Computed values

* ZnMgPI (P3m1, #156), pressurized to 2 GPa: GGA-PBEsol (remark: doubtful) one-third of the trace of the high-frequency dielectric tensor 6.556, isotropically averaged refractive index n(λ → ∞) 2.560
* rhodium (Rh): GGA-PBEsol density of states within about 0.2 eV of the Fermi energy 1.282 states/eV per atom, mean magnitude of the group velocity on the Fermi surface 6.204 10⁵ m/s, shear modulus (VRH average) 177.3 GPa, aggregate Young's modulus Y (VRH) 443.9 GPa, C11 475.2 GPa, C12 208.8 GPa; vs observed: shear modulus 154.2 GPa, Young's modulus 379 GPa (fcc), C11 412.6 GPa (single crystal, 300 K), C12 194 GPa (fcc, 300 K)
* SiGe3O8 (C2, #5), +2% [100] uniaxial strain: CHGNet 0.3.0 (machine-learned potential) cell volume per atom 15 Å³ per atom
* Co4Al3Fe (P4/mmm), +2% biaxial strain in the (100) plane: GGA-PBE calculated VBM–CBM gap 0.0 eV
* Ni2PtFe (P4mm, #99): WC net spin moment 1.1 μ_B/atom
* Mg2MnVO6 (P4/mmm): GGA-PBEsol density of states within about 0.2 eV of the Fermi energy 0.201 states/eV per atom, spin polarization near the Fermi level -34.48 %, maximum local spin moment 2.678 μ_B
* TiPbBr6, 2D sheet, uniaxial strain of +3.2% parallel to the shortest primitive vector, no Poisson relaxation: DFT-LDA directionally averaged hole effective mass (harmonic mean) 1.064 m0, strain energy 1.299 meV atom⁻¹, σ_2D (uniaxial, tensile positive) 0.322 N/m
* tantalum phosphide (TaP) (I41md, #109): GGA-PBE cell volume per atom 16 Å³ per atom